Calculated properties

With HSE06 hybrid DFT, we obtain for Cl substituting for S in Mg4SSe3 (Pmn21) (1 in 4) a theoretical widest DOS gap near the Fermi level EF of 3.556 eV and a theoretical ε(lowest unoccupied) − ε(highest occupied) of 0.000 eV.
Calculations on a neutral native yttrium interstitial (Yᵢ) in YCuIn₅ (P4/mmm) (simulation box of 28 atoms) with r2SCAN meta-GGA yield a maximum host-atom displacement of 0.671 Å.
With DFT (PBEsol), we obtain for Fe₂Pd₈Al (001) (C2/m) (5.8 Å thick film) an E_vac − EF of 4.6 eV.
With MACE-MPA-0 (machine-learned potential), we obtain for Nb₄Mn₅Al (110) (P4/mmm) (4.3 Å thick film) a surface energy of 1.9 J/m².
With HSE06 hybrid DFT, we obtain for Pd₂AuTe₆ (11-20) (P-31m) (14.2 Å thick film) a theoretical energy gap of 0.0 eV.
Calculations on a neutral tellurium-site vacancy (V_Te) (site 5 of 5) in Pb₄Sn₃Se₂Te₅ (Cm) (42-atom supercell, elemental reference states) with DFT (PBEsol) yield an energy of formation of 2.1 eV.
Calculations on P substituting for O in BaB2GeO6 (R-3) (1 in 24) with DFT (PBEsol) (remark: doubtful) yield a theoretical widest DOS gap near the Fermi level EF of 1.783 eV.
With optPBE-vdW, we obtain for VTiCN (R3m) a density of states within about 0.4 eV of the Fermi energy of 0.527 states/eV per atom.
With DFT (PBEsol), we obtain for the (110) surface of In2Ge (Fm-3m) (7.2 Å film) a theoretical energy gap of 0.0 eV.
With PET-OMat-S (machine-learned potential), we obtain for a scandium substitutional on nickel (Sc_Ni) in L12 Ni₃In (1 in every 24 substituted) a ΔE_sub of -1.0 eV.
Calculations on Hf₃TiNi₂Si₄ (Amm2) with SCAN (remark: doubtful: it includes the strain energy of another functional's geometry) yield a formation energy of -0.8 eV/atom.
With HSE12s, we obtain for a neutral H interstitial in Zr2Ta2WC5 (C2/m) (30-atom cell) a density of states within about 0.4 eV of the Fermi energy of 0.214 states/eV per atom.
With r2SCAN+D3(BJ), we obtain for a sheet of Ga2SeS (Cm) (1 layer) (remark: doubtful) an ionisation energy of 6.2 eV.
With HSE06 hybrid DFT, we obtain for an indium substitutional on mercury (In_Hg) in Ag₂HgSnTe₄ (I-42m) (1 in every 4 substituted) a theoretical ε(lowest unoccupied) − ε(highest occupied) of 0.000 eV.
With r2SCAN+SOC, we obtain for a rhodium substitutional on tin (Rh_Sn) in Au₅Sn (R32) (doped with 12.5% rhodium) a density of states within about 0.4 eV of the Fermi energy of 0.340 states/eV per atom.
With DFT (PBEsol), we obtain for a (001) thin film of PtCu₄ (~7 Å thick) a theoretical energy gap of 0.0 eV.
Calculations on the (11-20) surface of PdAuBi6 (R-3) (10.5 Å film) with DFT-LDA yield an E_vac − EF of 4.3 eV.
With DFT-LDA, we obtain for a bismuth substitutional on tin (Bi_Sn) in ZrRhSn (P-62c) (1 in every 12 substituted) (remark: doubtful: it includes the strain energy of another functional's geometry) a ΔE_sub of 1.0 eV.
With HSE06 hybrid DFT, we obtain for Sc2FeIn (P4/mmm) a density of states within about 0.2 eV of the Fermi energy of 0.243 states/eV per atom and an average electron speed at the Fermi level of 7.621 10⁵ m/s.
Calculations on Cu₃Sn (P6₃/mmc) with r2SCAN meta-GGA yield a density of states within about 0.4 eV of the Fermi energy of 0.253 states/eV per atom.
Calculations on Ag₂PO₄ (Fddd) with AM05 yield a density of states within about 0.4 eV of the Fermi energy of 0.346 states/eV per atom.
With HSE06 hybrid DFT, we obtain for Ni₆SbTe₂ (100) (I4mm) (7.5 Å thick film) a density of states within about 0.2 eV of the Fermi energy of 0.484 states/eV per atom.
Calculations on CaFeGaO₄ (Cmcm) with DFT (PBEsol) yield a highest spin moment of any atom of 3.637 Bohr magnetons.
Calculations on a neutral native aluminum interstitial (Alᵢ) in Ga₃Al₃As₄Sb₂ (Pmm2) (simulation box of 24 atoms) with r2SCAN meta-GGA yield a maximum host-atom displacement of 0.232 Å.
Calculations on a neutral iridium-site vacancy (V_Ir) (7-fold site) in Y₃Ir₇Ni₂ (C2/m) (36-atom supercell, elemental reference states) with r2SCAN meta-GGA yield an energy of formation of 2.0 eV.
Calculations on Ag₂CuNTe₄ (P-42₁m) with r2SCAN meta-GGA yield a formation energy of 0.3 eV/atom.
With r2SCAN meta-GGA, we obtain for Cs2PoI6 (Fm-3m) a V/N of 48 Å³/atom. Experimentally, Cs2PoI6 (Fm-3m) has a volume of 45.52 Å³/atom (diffraction).
Calculations on a tellurium substitutional on selenium (Te_Se) in Pd₅HgSe (P4/mmm) (1 in every 4 substituted) with optPBE-vdW (remark: doubtful: it includes the strain energy of another functional's geometry) yield a ΔE_sub of -0.2 eV.
Calculations on Mo₂BC (Cmcm) with SOGGA11 yield a density of states within about 0.4 eV of the Fermi energy of 0.383 states/eV per atom.
With BLYP, we obtain for a rhenium substitutional on silicon (Re_Si) in Mn5Si3-type Y₅Si₃ (1 in every 12 substituted) (remark: doubtful: it includes the strain energy of another functional's geometry) a ΔE_sub of 2.1 eV.
Calculations on a (010) thin film of Ge₃O₄ (~12 Å thick, outermost O replaced by S) with HISS yield an EA of 3.8 eV.
Calculations on P substituting for S (site 3 of 4) in Pb7SnS8 (P4/mmm) (1 in 16) with DFT (PBEsol) (remark: doubtful) yield a ΔE_sub of 1.6 eV.